Relaxed structures from a DFT study of Mg on C's site in Si2CN4 (Aea2)

They can include metastable forms and reference structures, such as a clean host or a free molecule. Learned potentials proposed many of the starting structures, and made any amorphous part.

A periodic cell (C11MgN48Si24, charge -2), relaxed in r2SCAN with forces of up to 0.30 eV/Å left:
84
Lattice="10.9346 0 0 5.4673 -6.963 -7.2743 5.4673 6.963 -7.2743" pbc="T T T"
C 16.426 0.044 -14.329
Mg 20.818 0.169 -13.597
N 19.155 1.127 -12.109
N 13.813 -1.131 -11.855
C 13.694 0.071 -11.899
N 13.594 1.27 -11.847
C 19.162 -0.023 -11.624
N 19.32 -1.168 -11.317
Si 7.742 -4.019 -9.765
Si 11.455 2.836 -9.766
Si 13.195 -4.146 -9.712
Si 10.47 -2.798 -9.737
Si 15.941 -2.793 -9.694
N 10.886 1.234 -9.696
Si 16.957 2.883 -9.671
Si 14.183 4.107 -9.682
Si 8.767 4.228 -9.736
C 10.926 0.027 -9.61
N 10.953 -1.175 -9.497
N 16.167 -1.123 -9.429
C 16.421 0.054 -9.429
N 16.673 1.237 -9.376
N 11.686 -3.766 -8.955
N 17.188 -3.701 -8.972
N 14.423 -3.206 -8.964
N 8.971 -3.098 -8.951
N 12.98 3.061 -8.976
N 7.539 3.29 -8.963
N 10.279 3.838 -8.974
N 15.702 3.812 -8.908
N 12.706 0.817 -7.376
Si 6.074 -4.279 -7.284
Si 11.505 -4.105 -7.281
Si 14.284 -2.871 -7.282
Si 8.806 -2.723 -7.284
Si 13.033 2.497 -7.316
Si 7.696 2.941 -7.286
Si 10.453 4.181 -7.294
C 13.302 -0.22 -7.195
Si 15.607 3.865 -7.155
C 8.322 0.125 -7.085
N 8.127 1.315 -7.07
N 5.853 -5.835 -7.008
N 11.041 -5.715 -7.011
N 13.865 -1.262 -6.974
N 8.532 -1.062 -7.046
N 10.878 5.805 -7.036
N 15.794 -3.139 -6.562
N 13.038 -3.827 -6.541
N 7.59 -3.643 -6.541
N 10.335 -3.088 -6.522
N 14.418 2.823 -6.453
N 11.624 3.181 -6.547
N 6.203 3.264 -6.525
N 8.924 3.896 -6.538
N 14.985 5.214 -6.337
Si 14.338 4.184 -5.062
Si 13.197 -4.187 -4.863
Si 7.715 -4.076 -4.905
Si 4.971 -2.791 -4.906
Si 6.07 2.839 -4.862
Si 10.466 -2.774 -4.832
Si 11.53 2.898 -4.85
Si 8.775 4.221 -4.85
C 5.532 0.016 -4.653
N 5.861 1.174 -4.652
N 5.222 -1.147 -4.59
C 11.006 0.053 -4.571
N 11.137 1.252 -4.559
N 10.874 -1.152 -4.525
N 13.029 3.316 -4.158
N 11.673 -3.801 -4.099
N 6.219 -3.682 -4.125
N 3.466 -3.198 -4.116
N 8.947 -3.144 -4.094
N 7.589 3.207 -4.107
N 4.826 3.718 -4.09
N 10.296 3.868 -4.114
C 2.831 0.105 -2.3
N 2.735 1.302 -2.336
N 8.218 -1.24 -2.207
N 2.96 -1.101 -2.244
C 8.144 -0.036 -2.222
N 8.045 1.168 -2.171

A periodic cell (C23MgN96Si48, charge -2), relaxed in r2SCAN:
168
Lattice="0 -13.9259 0 0 0 -14.5487 10.9346 -6.963 -7.2743" pbc="T T T"
N 10.272 -17.109 -21.105
Mg 9.839 -6.84 -20.864
Si 8.819 -9.786 -19.59
Si 7.695 -18.171 -19.422
Si 10.395 -16.761 -19.447
N 8.188 -5.89 -19.369
N 10.678 -15.126 -19.107
C 8.177 -7.043 -18.89
N 8.887 -17.173 -18.667
N 7.5 -10.671 -18.693
N 10.238 -10.27 -18.616
N 8.319 -8.189 -18.58
Si 8.732 -16.726 -17.014
Si 7.688 -11.044 -17.041
Si 4.935 -9.769 -17.006
Si 10.411 -9.809 -16.998
Si 6.003 -4.134 -16.972
N 8.36 -15.092 -16.788
C 8.208 -13.891 -16.822
N 8.051 -12.696 -16.794
N 5.294 -8.135 -16.753
N 10.869 -8.186 -16.726
C 5.484 -6.949 -16.74
N 5.684 -5.761 -16.667
N 6.172 -10.711 -16.253
N 3.427 -10.101 -16.252
N 7.513 -17.674 -16.231
N 10.24 -17.09 -16.243
N 8.909 -10.138 -16.212
N 4.782 -3.16 -16.233
Si 7.667 -18.041 -14.56
Si 4.936 -16.705 -14.557
Si 10.396 -16.731 -14.57
Si 0.537 -11.287 -14.554
Si 6.004 -11.059 -14.578
Si 8.748 -9.766 -14.555
Si 3.258 -9.727 -14.577
Si 2.189 -4.069 -14.544
C 2.789 -6.882 -14.363
N 5.342 -15.083 -14.312
N 10.773 -15.104 -14.299
C 5.482 -13.885 -14.343
N 0.333 -12.854 -14.307
N 5.639 -12.691 -14.316
N 2.966 -8.073 -14.348
N 8.39 -8.13 -14.286
C 8.21 -6.939 -14.326
N 2.637 -5.686 -14.327
N 8.033 -5.746 -14.304
N 6.155 -17.676 -13.808
N 8.886 -17.083 -13.807
N 2.055 -10.652 -13.824
N 7.519 -10.718 -13.812
N 4.792 -10.088 -13.834
N 10.253 -10.122 -13.779
N 0.696 -3.745 -13.782
N 3.427 -3.114 -13.796
Si 2.187 -11.081 -12.188
Si 4.914 -9.749 -12.154
Si 8.729 -16.734 -12.126
Si 7.655 -11.087 -12.139
Si 10.386 -9.765 -12.097
Si 0.562 -4.17 -12.116
Si 5.993 -4.116 -12.134
Si 3.267 -2.767 -12.116
C 10.899 -20.862 -11.878
N 8.303 -15.118 -11.873
C 2.75 -13.879 -11.893
C 8.149 -13.923 -11.91
N 2.626 -12.684 -11.856
N 7.985 -12.73 -11.895
N 5.278 -8.121 -11.869
C 0.046 -6.997 -11.893
C 5.435 -6.928 -11.908
N 0.372 -5.837 -11.88
N 5.59 -5.733 -11.886
N 2.902 -15.076 -11.833
N 10.719 -8.128 -11.835
N 7.519 -17.725 -11.388
N 10.245 -17.068 -11.386
N 0.694 -10.72 -11.388
N 6.146 -10.698 -11.412
N 8.883 -10.169 -11.352
N 3.409 -10.114 -11.399
N 2.076 -3.759 -11.361
N 4.793 -3.137 -11.376
Si 5.94 -11.122 -9.759
Si 7.673 -18.108 -9.712
Si 4.95 -16.735 -9.694
Si 10.413 -16.744 -9.689
N 5.381 -12.719 -9.677
Si 0.513 -11.11 -9.735
Si 8.667 -9.85 -9.659
Si 3.24 -9.784 -9.726
Si 2.217 -4.136 -9.692
C 5.367 -13.917 -9.558
N 10.669 -15.076 -9.461
C 10.898 -13.893 -9.455
N 0.084 -12.737 -9.496
N 8.178 -8.234 -9.475
C 2.724 -6.962 -9.462
C 8.091 -7.032 -9.497
N 7.975 -5.829 -9.464
C 0.009 -0.019 -9.504
N 5.33 -15.114 -9.399
N 2.839 -8.163 -9.431
N 2.611 -5.762 -9.425
N 6.159 -17.724 -8.961
N 8.893 -17.156 -8.967
N 7.462 -10.892 -8.972
N 2.031 -10.77 -8.973
N 4.761 -10.13 -8.977
N 10.187 -10.139 -8.893
N 0.706 -3.789 -8.929
N 3.437 -3.171 -8.935
N 7.197 -13.144 -7.382
Si 8.764 -16.829 -7.279
Si 7.524 -11.466 -7.314
Si 2.183 -11.102 -7.294
Si 4.927 -9.803 -7.297
Si 6 -4.168 -7.287
Si 0.541 -4.125 -7.256
Si 3.282 -2.812 -7.26
C 7.79 -14.181 -7.193
Si 10.104 -10.093 -7.143
C 5.433 -6.979 -7.056
N 8.346 -15.224 -6.964
N 2.921 -15.109 -6.993
C 2.736 -13.919 -7.029
N 2.547 -12.729 -7.004
N 5.297 -8.175 -7.014
C 0.002 -6.946 -7.031
N 0.166 -5.752 -6.973
N 5.557 -5.779 -7.037
N 3.394 -10.123 -6.557
N 7.524 -17.801 -6.547
N 6.108 -10.786 -6.55
N 0.67 -10.74 -6.543
N 2.055 -3.767 -6.5
N 4.803 -3.176 -6.525
N 8.905 -11.128 -6.436
N 9.478 -8.755 -6.311
Si 0.522 -11.078 -4.857
Si 6.011 -11.087 -4.861
Si 3.257 -9.765 -4.88
Si 4.974 -16.751 -4.848
Si 2.203 -4.113 -4.818
N 5.389 -15.134 -4.574
C 5.511 -13.928 -4.598
N 0.137 -12.706 -4.601
N 5.64 -12.731 -4.559
N 2.896 -8.129 -4.627
C 2.731 -6.936 -4.616
N 2.569 -5.741 -4.549
N 6.169 -17.782 -4.117
N 2.036 -10.712 -4.129
N 4.764 -10.132 -4.13
N 0.687 -3.739 -4.067
N 3.442 -3.15 -4.099
Si 2.196 -11.066 -2.44
Si 0.509 -4.096 -2.379
Si 3.265 -2.768 -2.425
N 2.668 -12.68 -2.274
N 2.928 -15.072 -2.16
C 2.775 -13.875 -2.227
N 0.185 -5.742 -2.13
N 0.712 -10.703 -1.695
N 2.037 -3.716 -1.674

A periodic cell (C11MgN48Si24, charge +4), relaxed in r2SCAN with forces of up to 0.16 eV/Å left:
84
Lattice="10.9346 0 0 5.4673 -6.963 -7.2743 5.4673 6.963 -7.2743" pbc="T T T"
C 16.468 -0.051 -14.248
N 12.783 1.004 -12.068
N 19.175 -1.189 -11.982
C 13.394 -0.089 -12.002
C 19.244 -0.002 -12.019
N 19.486 1.224 -12.006
N 13.89 -1.162 -11.897
Mg 10.646 1.264 -11.693
Si 15.836 -2.831 -9.766
Si 13.14 -4.208 -9.723
Si 7.715 -4.142 -9.706
Si 10.429 -2.81 -9.672
Si 17.009 2.715 -9.735
Si 14.19 4.067 -9.746
Si 8.712 4.197 -9.69
N 10.914 1.235 -9.632
Si 11.433 2.902 -9.649
N 16.168 -1.212 -9.524
C 16.403 -0.038 -9.454
C 10.896 0.022 -9.401
N 10.832 -1.166 -9.297
N 16.631 1.14 -9.316
N 11.628 -3.823 -8.971
N 17.11 -3.721 -8.988
N 14.365 -3.243 -8.972
N 8.9 -3.128 -8.959
N 7.549 3.145 -8.967
N 12.965 3.133 -8.953
N 15.723 3.679 -8.992
N 10.241 3.868 -8.936
N 5.645 -5.966 -7.388
Si 11.483 -4.205 -7.294
Si 6.087 -3.785 -7.342
Si 8.802 -2.79 -7.272
Si 14.177 -2.845 -7.322
Si 13.068 2.736 -7.282
Si 7.713 2.791 -7.293
Si 15.761 3.612 -7.342
Si 10.414 4.149 -7.238
C 13.74 -0.034 -7.058
N 13.601 1.165 -7.061
N 11.137 -5.818 -6.985
N 13.911 -1.223 -7.003
C 8.19 -0.013 -6.98
N 8.011 1.178 -6.955
N 8.353 -1.209 -6.943
N 10.883 5.714 -6.873
N 13.003 -3.819 -6.551
N 7.543 -3.793 -6.54
N 10.282 -3.221 -6.536
N 15.699 -3.235 -6.501
N 11.574 3.057 -6.536
N 6.18 3.203 -6.511
N 14.318 3.74 -6.536
N 8.874 3.799 -6.542
Si 7.619 -4.22 -4.875
Si 13.204 -4.15 -4.888
Si 10.43 -2.938 -4.852
Si 11.458 2.688 -4.851
Si 8.756 4.106 -4.87
Si 4.918 -2.691 -4.844
Si 5.985 2.877 -4.806
Si 14.168 4.11 -4.847
N 5.402 -1.118 -4.678
C 5.447 0.089 -4.64
N 5.491 1.289 -4.56
N 10.738 -1.324 -4.474
C 10.941 -0.132 -4.543
N 11.144 1.06 -4.54
N 11.669 -3.949 -4.141
N 6.084 -3.787 -4.113
N 8.912 -3.427 -4.107
N 3.428 -3.126 -4.106
N 12.987 3.125 -4.112
N 7.505 3.211 -4.107
N 10.249 3.706 -4.134
N 4.789 3.933 -4.111
N 8.38 -1.269 -2.31
C 8.199 -0.074 -2.307
N 2.8 -1.169 -2.155
N 8.035 1.12 -2.243
C 2.699 0.029 -2.137
N 2.556 1.224 -2.024
N 10.819 -0.057 -0.318

A periodic cell (C11MgN48Si24, charge -1, atomic moments summing to 0.6 μB), relaxed in r2SCAN with forces of up to 0.22 eV/Å left:
84
Lattice="10.9346 0 0 5.4673 -6.963 -7.2743 5.4673 6.963 -7.2743" pbc="T T T"
C 16.464 -0.059 -14.321
Mg 10.408 0.557 -13.277
N 19.373 1.133 -12.133
C 19.169 -0.074 -11.953
N 19.122 -1.262 -11.808
N 14.008 -1.171 -11.8
C 13.722 0.009 -11.699
N 13.47 1.173 -11.525
N 17.096 2.958 -11.407
Si 13.123 -4.214 -9.753
Si 14.16 4.023 -9.813
Si 15.878 -2.919 -9.7
Si 10.439 -2.793 -9.745
Si 16.909 2.741 -9.691
Si 11.42 2.862 -9.744
Si 8.691 4.165 -9.704
Si 7.714 -4.127 -9.647
N 10.981 -1.191 -9.609
C 10.967 0.019 -9.585
N 16.218 -1.274 -9.453
N 10.946 1.226 -9.548
C 16.419 -0.085 -9.434
N 16.643 1.1 -9.355
N 11.612 -3.828 -8.993
N 14.355 -3.281 -8.977
N 8.91 -3.042 -8.982
N 12.929 3.136 -8.96
N 7.484 3.185 -8.964
N 15.665 3.713 -8.983
N 17.114 -3.828 -8.909
N 10.203 3.8 -8.944
Si 11.466 -4.19 -7.315
Si 14.166 -2.853 -7.324
Si 8.879 -2.547 -7.306
N 9.046 -0.843 -7.263
Si 13.077 2.748 -7.301
Si 7.627 2.903 -7.274
Si 10.402 4.111 -7.264
Si 15.76 4.211 -7.308
Si 6.182 -3.878 -7.166
N 13.603 -1.269 -7.162
C 13.558 -0.066 -7.128
C 8.478 0.213 -7.112
N 11.094 -5.82 -7.037
N 13.5 1.135 -7.042
N 10.926 5.7 -6.988
N 15.744 5.851 -6.967
N 7.936 1.277 -6.919
N 12.995 -3.872 -6.563
N 10.3 -3.203 -6.557
N 6.122 3.308 -6.563
N 7.54 -3.077 -6.481
N 15.669 -3.066 -6.548
N 11.561 3.053 -6.523
N 14.274 3.707 -6.529
N 8.87 3.848 -6.527
N 6.449 -5.255 -6.261
Si 7.458 -4.289 -5.087
Si 13.168 -4.207 -4.887
Si 4.883 -2.738 -4.855
Si 5.981 2.889 -4.909
Si 14.14 4.057 -4.863
Si 10.375 -2.99 -4.849
Si 11.45 2.671 -4.837
Si 8.754 4.166 -4.835
C 5.355 0.086 -4.665
N 5.607 1.263 -4.69
N 5.076 -1.083 -4.582
C 10.977 -0.174 -4.576
N 11.124 1.03 -4.581
N 10.842 -1.371 -4.511
N 8.867 -3.366 -4.171
N 6.122 -3.632 -4.084
N 3.368 -3.177 -4.107
N 12.963 3.086 -4.079
N 7.488 3.214 -4.131
N 10.242 3.653 -4.095
N 4.742 3.804 -4.134
N 8.274 -1.287 -2.373
C 8.141 -0.094 -2.341
N 7.994 1.11 -2.265
N 2.844 -1.169 -2.159
C 2.795 0.038 -2.152
N 2.766 1.245 -2.096

A periodic cell (C23MgN96Si48, charge +1, atomic moments summing to 0.6 μB), relaxed in r2SCAN:
168
Lattice="0 -13.9259 0 0 0 -14.5487 10.9346 -6.963 -7.2743" pbc="T T T"
N 10.248 -17.222 -21.087
N 8.243 -5.721 -19.48
Si 7.719 -17.986 -19.416
Si 10.448 -16.724 -19.436
Si 8.716 -9.694 -19.352
N 10.823 -15.07 -19.276
C 10.902 -13.861 -19.339
C 8.273 -6.901 -19.132
N 8.332 -8.07 -18.887
N 8.916 -17.041 -18.652
N 7.508 -10.712 -18.664
N 10.23 -10.067 -18.632
Si 8.748 -16.718 -16.96
Si 7.647 -11.098 -16.982
Si 4.885 -9.821 -16.968
Si 6.03 -4.184 -16.985
Si 10.399 -9.78 -16.942
N 8.029 -12.722 -16.762
C 5.476 -7.008 -16.769
N 5.735 -5.829 -16.78
N 8.367 -15.105 -16.67
C 8.198 -13.913 -16.744
N 5.237 -8.187 -16.716
C 10.911 -6.972 -16.706
N 10.801 -8.171 -16.614
N 7.536 -17.718 -16.235
N 10.259 -17.094 -16.223
N 6.125 -10.769 -16.233
N 3.366 -10.178 -16.222
N 8.866 -10.139 -16.228
N 4.784 -3.255 -16.237
Si 7.692 -18.091 -14.554
Si 4.938 -16.807 -14.559
Si 0.444 -11.428 -14.579
Si 5.95 -11.142 -14.558
Si 2.117 -4.128 -14.552
Si 10.419 -16.767 -14.541
Si 3.158 -9.842 -14.541
Si 8.703 -9.804 -14.549
N 5.281 -15.169 -14.313
C 5.439 -13.973 -14.334
N 5.598 -12.776 -14.301
N 2.739 -8.199 -14.266
N 8.343 -8.182 -14.261
C 2.515 -7.006 -14.296
C 8.207 -6.985 -14.314
N 2.272 -5.814 -14.277
N 8.073 -5.788 -14.307
N 10.799 -15.154 -14.238
N 6.173 -17.752 -13.8
N 8.901 -17.12 -13.796
N 1.986 -10.941 -13.829
N 7.471 -10.765 -13.81
N 4.712 -10.178 -13.816
N 10.225 -10.181 -13.817
N 0.663 -3.456 -13.816
N 3.435 -3.288 -13.812
Si 10.398 -9.79 -12.154
Si 0.481 -4.042 -12.188
Si 8.745 -16.739 -12.126
Si 2.172 -11.194 -12.132
Si 7.654 -11.124 -12.138
Si 4.901 -9.828 -12.141
N 0.036 -5.69 -12.097
Si 6.019 -4.191 -12.123
Si 3.264 -2.883 -12.149
N 2.897 -15.18 -11.925
N 8.311 -15.135 -11.854
C 2.695 -13.994 -11.877
C 8.181 -13.937 -11.896
N 8.045 -12.74 -11.876
N 5.248 -8.192 -11.88
N 10.752 -8.157 -11.924
C 5.468 -7.008 -11.886
C 10.889 -6.96 -11.907
N 2.486 -12.811 -11.762
N 5.696 -5.822 -11.821
N 7.543 -17.744 -11.373
N 10.265 -17.062 -11.371
N 6.146 -10.765 -11.373
N 0.681 -10.743 -11.373
N 3.397 -10.216 -11.393
N 8.884 -10.15 -11.4
N 2.014 -3.819 -11.402
N 4.781 -3.23 -11.386
Si 8.724 -9.684 -9.763
Si 7.707 -17.985 -9.692
Si 4.915 -16.752 -9.72
Si 10.456 -16.691 -9.692
Si 0.517 -11.12 -9.704
Si 6.032 -11.107 -9.688
Si 3.244 -9.841 -9.72
N 8.213 -8.031 -9.737
Si 2.177 -4.192 -9.729
N 5.265 -15.115 -9.465
C 5.52 -13.934 -9.451
N 0.074 -12.734 -9.468
N 2.865 -8.212 -9.468
C 2.705 -7.017 -9.499
C 8.201 -6.856 -9.537
N 2.551 -5.82 -9.467
N 10.9 -15.057 -9.434
C 10.888 -13.841 -9.434
N 5.787 -12.757 -9.376
N 10.868 -12.627 -9.379
N 8.194 -5.668 -9.187
N 6.163 -17.705 -8.968
N 8.895 -16.961 -8.966
N 2.039 -10.808 -8.951
N 4.769 -10.178 -8.96
N 10.253 -9.856 -8.956
N 0.673 -3.823 -8.96
N 3.41 -3.233 -8.965
N 7.537 -10.624 -8.943
Si 8.801 -16.612 -7.285
Si 2.194 -11.173 -7.277
Si 7.749 -10.943 -7.263
Si 4.909 -9.808 -7.291
Si 10.409 -9.286 -7.284
Si 0.515 -4.18 -7.283
Si 6.043 -4.164 -7.303
Si 3.261 -2.891 -7.283
N 10.758 -20.022 -7.187
N 10.18 -7.356 -7.157
N 5.197 -8.125 -7.066
C 5.6 -6.999 -7.086
N 6.104 -5.878 -7.058
Mg 8.661 -5.905 -7.066
N 2.987 -15.178 -6.986
N 8.503 -14.974 -6.968
C 2.762 -13.993 -7.036
C 8.354 -13.767 -7.004
N 2.548 -12.807 -7.025
N 8.216 -12.567 -6.981
C 0.005 -6.996 -7.023
N 0.147 -5.801 -7.019
N 7.578 -17.661 -6.579
N 0.686 -10.795 -6.525
N 6.191 -10.682 -6.533
N 3.421 -10.206 -6.526
N 8.88 -9.82 -6.523
N 2.026 -3.821 -6.519
N 4.772 -3.324 -6.529
Si 4.934 -16.799 -4.865
Si 6.004 -11.117 -4.871
Si 0.511 -11.12 -4.842
Si 3.247 -9.833 -4.849
Si 2.173 -4.183 -4.835
N 5.326 -15.163 -4.678
C 5.501 -13.966 -4.703
N 5.69 -12.774 -4.691
N 0.076 -12.726 -4.551
N 2.884 -8.201 -4.614
C 2.692 -7.01 -4.618
N 2.506 -5.819 -4.57
N 6.194 -17.744 -4.124
N 2.03 -10.793 -4.096
N 4.76 -10.197 -4.1
N 0.669 -3.77 -4.084
N 3.432 -3.24 -4.105
Si 2.167 -11.172 -2.421
Si 0.456 -4.055 -2.39
Si 3.267 -2.875 -2.428
N 2.909 -15.175 -2.164
C 2.739 -13.981 -2.193
N 2.577 -12.788 -2.164
N 0.63 -10.853 -1.68
N 2.013 -3.809 -1.687

A periodic cell (C11MgN48Si24, charge +1, atomic moments summing to 0.6 μB), relaxed in r2SCAN with forces of up to 0.15 eV/Å left:
84
Lattice="10.9346 0 0 5.4673 -6.963 -7.2743 5.4673 6.963 -7.2743" pbc="T T T"
C 16.452 -0.102 -14.255
N 13.772 -1.242 -11.924
C 13.675 -0.044 -11.847
C 19.11 0.035 -11.755
N 18.912 1.221 -11.803
N 13.585 1.152 -11.707
N 19.299 -1.155 -11.635
Si 7.616 -4.229 -9.672
Si 13.172 -4.144 -9.669
Si 14.16 4.165 -9.684
Si 10.386 -2.916 -9.625
Si 15.866 -2.762 -9.639
Si 11.512 2.708 -9.634
Si 16.88 2.909 -9.64
Si 8.791 4.081 -9.647
N 16.347 -1.153 -9.369
C 16.386 0.064 -9.402
N 11.223 1.061 -9.374
N 16.428 1.276 -9.384
N 10.731 -1.302 -9.251
C 10.974 -0.12 -9.345
N 16.97 -3.96 -8.933
N 11.621 -3.933 -8.925
N 8.853 -3.343 -8.9
N 14.324 -3.091 -8.912
N 7.494 3.206 -8.917
N 13.023 3.154 -8.885
N 10.272 3.648 -8.889
N 15.719 4.022 -8.931
N 16.229 6.519 -7.689
Si 15.911 4.588 -7.27
Si 5.904 -4.499 -7.185
Si 11.455 -4.226 -7.227
Si 8.632 -2.93 -7.237
Si 14.211 -2.815 -7.208
Si 7.614 2.813 -7.241
Si 13.253 2.862 -7.195
Si 10.437 4.033 -7.222
N 5.518 -6.211 -7.044
N 8.234 -1.278 -7.025
C 8.022 -0.08 -7.049
N 7.798 1.115 -7.031
N 10.81 5.667 -6.976
N 11.17 -5.87 -6.937
N 14.001 -1.153 -6.89
C 13.862 0.051 -6.923
N 13.743 1.257 -6.889
N 7.45 -3.987 -6.499
N 12.939 -3.742 -6.479
N 15.686 -3.389 -6.471
N 10.18 -3.278 -6.514
N 11.669 3.071 -6.463
N 6.154 3.443 -6.502
N 8.927 3.65 -6.48
N 14.373 4.03 -6.496
Si 10.361 -2.854 -4.866
Si 5.967 2.86 -4.869
Si 7.661 -4.231 -4.799
Si 13.122 -4.108 -4.8
Si 4.972 -2.875 -4.828
N 10.702 -1.161 -4.794
N 5.601 1.191 -4.754
Si 11.464 2.811 -4.782
Si 8.724 4.101 -4.83
Si 14.2 4.213 -4.778
N 5.397 -1.226 -4.699
C 5.496 -0.017 -4.745
C 10.867 0.007 -4.61
N 11 1.186 -4.258
N 3.437 -3.163 -4.057
N 8.859 -3.173 -4.085
N 7.499 3.135 -4.072
N 12.992 3.153 -4.063
N 10.248 3.81 -4.05
N 6.16 -3.854 -4.032
N 11.607 -3.709 -4.05
N 4.766 3.773 -4.038
N 8.13 -1.169 -2.253
C 8.227 0.023 -2.219
N 2.16 1.017 -2.17
N 3.123 -1.201 -2.061
C 2.691 -0.09 -2.139
N 8.457 1.238 -2.147
Mg 10.778 0.881 -2.01

A periodic cell (C11MgN48Si24, charge +4), relaxed in HSE06 with forces of up to 0.26 eV/Å left:
84
Lattice="10.9346 0 0 5.4673 -6.963 -7.2743 5.4673 6.963 -7.2743" pbc="T T T"
N 11.544 -0.205 -14.311
C 16.321 0.056 -14.324
N 21.466 0.191 -14.302
N 13.652 -1.157 -12.182
N 19.289 -1.13 -12.009
C 13.597 0.036 -11.894
C 19.162 0.062 -11.934
N 13.505 1.21 -11.765
N 19.048 1.252 -11.836
Si 7.682 -4.133 -9.728
Si 13.153 -4.136 -9.663
Si 10.411 -2.786 -9.677
Si 15.847 -2.785 -9.711
Si 11.44 2.822 -9.681
Si 16.959 2.757 -9.745
Si 8.694 4.134 -9.672
Si 14.186 4.198 -9.672
N 10.673 -1.155 -9.362
N 16.333 -1.218 -9.373
C 10.884 0.026 -9.395
C 16.432 -0.025 -9.436
N 11.093 1.208 -9.377
N 16.527 1.168 -9.433
N 11.638 -3.754 -8.935
N 17.091 -3.779 -8.935
N 8.915 -3.265 -8.924
N 14.361 -3.131 -8.937
N 7.515 3.102 -8.939
N 12.947 3.242 -8.941
N 15.716 3.701 -8.944
N 10.227 3.829 -8.949
Si 11.524 -4.111 -7.265
Si 6.114 -3.603 -7.286
Si 8.808 -2.848 -7.267
Si 14.177 -2.74 -7.274
Si 7.699 2.698 -7.283
Si 13.04 2.835 -7.282
Si 15.751 3.54 -7.306
Si 10.383 4.193 -7.289
N 11.25 -5.796 -7.01
N 8.276 -1.267 -7.025
N 13.87 -1.12 -6.999
C 8.204 -0.071 -7.006
C 13.628 0.051 -7.029
N 13.406 1.229 -7.008
Mg 8.178 5.845 -7.035
N 10.322 5.907 -7.04
N 8.111 1.125 -6.932
N 8.812 3.834 -6.556
N 7.555 -3.833 -6.492
N 13.017 -3.739 -6.513
N 10.277 -3.21 -6.495
N 15.708 -3.104 -6.474
N 6.185 3.124 -6.48
N 11.591 3.308 -6.501
N 14.329 3.735 -6.502
Si 7.67 -4.088 -4.771
Si 13.159 -4.103 -4.842
Si 4.934 -2.754 -4.764
Si 10.422 -2.769 -4.832
Si 5.979 2.821 -4.757
Si 11.444 2.866 -4.842
Si 8.697 4.137 -4.825
Si 14.192 4.202 -4.828
N 10.791 -1.138 -4.618
C 10.925 0.054 -4.64
N 11.062 1.248 -4.612
N 5.388 -1.163 -4.513
C 5.467 0.032 -4.537
N 5.54 1.228 -4.512
N 6.133 -3.786 -4.085
N 11.635 -3.758 -4.102
N 3.396 -3.08 -4.075
N 8.896 -3.124 -4.073
N 7.505 3.196 -4.067
N 12.956 3.247 -4.09
N 10.218 3.85 -4.107
N 4.779 3.854 -4.092
N 2.489 1.13 -2.331
C 2.622 -0.036 -2.2
C 8.282 0.035 -2.126
N 8.069 1.212 -2.135
N 8.52 -1.141 -2.046
N 2.716 -1.226 -1.873

A periodic cell (C11MgN48Si24, charge +3, net moment 1 μB), relaxed in HSE06 with forces of up to 0.45 eV/Å left:
84
Lattice="10.9346 0 0 5.4673 -6.963 -7.2743 5.4673 6.963 -7.2743" pbc="T T T"
N 11.822 0.121 -14.316
C 16.298 0.072 -14.317
N 13.668 -1.164 -12.131
N 19.3 -1.14 -12.013
C 19.167 0.053 -11.958
N 19.038 1.242 -11.872
C 13.606 0.026 -11.838
N 13.513 1.198 -11.686
Si 7.659 -4.142 -9.724
Si 13.136 -4.136 -9.654
Si 10.383 -2.794 -9.668
Si 15.869 -2.829 -9.677
Si 16.951 2.743 -9.737
Si 11.428 2.819 -9.678
Si 8.695 4.142 -9.68
Si 14.171 4.19 -9.672
N 10.673 -1.157 -9.399
N 16.347 -1.236 -9.423
C 10.861 0.027 -9.404
C 16.442 -0.044 -9.441
N 11.047 1.213 -9.36
N 16.533 1.154 -9.401
N 17.073 -3.859 -8.939
N 11.617 -3.753 -8.93
N 8.881 -3.25 -8.921
N 14.355 -3.148 -8.932
N 7.51 3.112 -8.94
N 12.941 3.224 -8.936
N 15.706 3.702 -8.946
N 10.223 3.834 -8.943
Si 6.017 -4.096 -7.255
Si 11.492 -4.091 -7.257
Si 8.727 -2.87 -7.251
Si 14.216 -2.776 -7.259
Si 7.685 2.705 -7.279
Si 13.023 2.806 -7.279
Si 15.747 3.596 -7.303
Si 10.36 4.211 -7.283
N 5.635 -5.933 -7.115
N 11.231 -5.78 -7.008
N 8.299 -1.255 -6.996
N 13.961 -1.131 -6.989
C 8.192 -0.066 -6.988
C 13.649 0.024 -7.018
N 13.354 1.19 -6.999
Mg 8.099 5.901 -7.014
N 10.3 5.924 -7.03
N 8.079 1.133 -6.922
N 8.794 3.844 -6.55
N 7.527 -3.874 -6.478
N 12.983 -3.709 -6.507
N 10.231 -3.211 -6.492
N 15.711 -3.229 -6.486
N 6.171 3.146 -6.481
N 11.575 3.313 -6.504
N 14.312 3.714 -6.503
Si 7.665 -4.116 -4.771
Si 13.146 -4.106 -4.846
Si 4.933 -2.795 -4.816
Si 10.404 -2.777 -4.832
Si 5.971 2.809 -4.76
Si 11.43 2.862 -4.843
Si 8.691 4.133 -4.812
Si 14.181 4.188 -4.829
N 5.371 -1.184 -4.598
N 10.798 -1.151 -4.61
C 5.467 0.008 -4.597
C 10.926 0.042 -4.646
N 11.062 1.236 -4.634
N 5.555 1.205 -4.549
N 6.128 -3.796 -4.079
N 11.62 -3.772 -4.098
N 3.394 -3.094 -4.08
N 8.883 -3.131 -4.07
N 7.493 3.189 -4.061
N 12.939 3.247 -4.092
N 4.757 3.82 -4.08
N 10.205 3.821 -4.088
N 2.562 1.133 -2.378
C 2.655 -0.034 -2.222
C 8.255 0.028 -2.118
N 8.044 1.206 -2.13
N 8.473 -1.152 -2.044
N 2.722 -1.223 -1.888
